Computed values

formula; space group; measured; method; remark; result
FeNa3O8P2; C2/m, monoclinic; FeNa3O8P2 (C2/c): saturation moment per atom = 0.375 μB (powder, in a saturating field, 1.4 K, pulsed-field magnetisation to 50 T); r2SCAN; -; "maximum on-site magnetic moment 3.97 μ_B; saturation magnetisation μ_0M_s 0.00 T; min(E_non-FM) − E_FM -10 meV per magnetic atom"
S2TbTl; R-3m, rhombohedral; -; HSE06; 4f levels left out; calculated bandgap 2.03 eV
LiRuGe; I4/mmm; -; r2SCAN; -; ΔH_f -0.20 eV per atom
CO6SiSr2; P21, monoclinic; -; r²SCAN with spin-orbit coupling; -; "valence-band-edge spin splitting calculated with r²SCAN 1 meV; spin splitting at the bottom of the conduction band with the r2SCAN meta-GGA 0.000 meV; Rashba parameter at the conduction band minimum (r2SCAN) 0.00 eV Å; ΔE_valley (VBM, r2SCAN) 0.000 meV"